DFT results

Experiment gives undoped WS2 (2H, P63/mmc) a band gap of 1.35 eV.
Task: estimate the vdW-DF-C09 result for Cl at the S position in 2H-WS2 (P6_3/mmc, #194) (under +2% of biaxial strain in the (0001) plane, 1 in 16).
Answer: computed max. energy gap near E_F 0.497 eV and computed E_LUMO − E_HOMO 0.000 eV

Q: What does DFT (PBEsol) give for a neutral Cd vacancy defect in Cd3HgSe4 (P-43m, #215) (32-atom cell)?
A: The computed max. energy gap near E_F is 0.265 eV and the computed E_LUMO − E_HOMO is 0.000 eV.

Task: estimate the DFT (PBE) result for CuAu-I InAlAs2 (under +2% of biaxial strain in the (001) plane).
Answer: computed max. energy gap near E_F 0.395 eV and computed E_LUMO − E_HOMO 0.395 eV

In the lab, TiO2 (phase not stated) shows a band gap of 3.0 eV (298 K).
Q: What does HSEsol give for TiO2 (P3_121, #152)?
A: The computed max. energy gap near E_F is 5.024 eV and the computed E_LUMO − E_HOMO is 5.024 eV.

Task: estimate the HSE06@PBE result for a neutral Se antisite on the S site in In3GaSe3S (P3m1, #156) (32-atom cell).
Answer: computed max. energy gap near E_F 1.027 eV and computed E_LUMO − E_HOMO 1.027 eV

Task: estimate the PBEsol+U result for Li2MnN2 (P-3m1, #164).
Answer: computed max. energy gap near E_F 0.813 eV and computed E_LUMO − E_HOMO 0.813 eV

Task: estimate the TPSS result for a neutral N vacancy (next to 3 In and 3 Sc) in YSc2In2N5 (Cm) (30-atom cell).
Answer: computed max. energy gap near E_F 0.641 eV and computed E_LUMO − E_HOMO 0.000 eV

Q: What does HSEsol give for WMo3S5Se3 (Pm, #6)?
A: The computed max. energy gap near E_F is 1.201 eV and the computed E_LUMO − E_HOMO is 1.201 eV.

Task: estimate the HSE06 hybrid DFT result for a freestanding sheet of GeSe.
Answer: computed max. energy gap near E_F 1.634 eV and computed E_LUMO − E_HOMO 1.634 eV

Q: What does HSEsol give for MgCdSn2O6 (R3, #146)?
A: The computed max. energy gap near E_F is 3.361 eV and the computed E_LUMO − E_HOMO is 3.361 eV.

Task: estimate the PBE0 result for GaAlSb2 (P-4m2).
Answer: computed max. energy gap near E_F 2.065 eV and computed E_LUMO − E_HOMO 2.065 eV

Task: estimate the B3LYP result for As at the Sb position (site 1 of 7) in Ga4Al3Sb7 (Cm, #8) (1 in 21).
Answer: computed max. energy gap near E_F 1.724 eV and computed E_LUMO − E_HOMO 1.724 eV

Measurements on undoped ZrO2 (P21/c) find a band gap of 5.5 eV.
Q: What does DFT (PBE) give for Ge substituting for Zr in rutile-type ZrO2 (P42/mnm) (1 in 8)?
A: The computed max. energy gap near E_F is 2.848 eV and the computed E_LUMO − E_HOMO is 2.848 eV.

Measurements on LiZnP (F-43m) find a band gap of 2.04 eV (direct).
Task: estimate the DFT (PBEsol) result for LiZnP (F-43m, #216).
Answer: computed max. energy gap near E_F 1.139 eV and computed E_LUMO − E_HOMO 1.139 eV

Q: What does HSE06 hybrid DFT give for Ge substituting for P (site 1 of 2) in Al5P2As2Sb (Imm2) (1 in 6)?
A: The computed max. energy gap near E_F is 1.187 eV and the maximum local spin moment is 0.138 Bohr magnetons.

Q: What does HSE06@PBE give for a neutral N vacancy defect in CdZnC4N4S4 (I-4, #82) (28-atom cell) (remark: doubtful)?
A: The computed max. energy gap near E_F is 1.906 eV.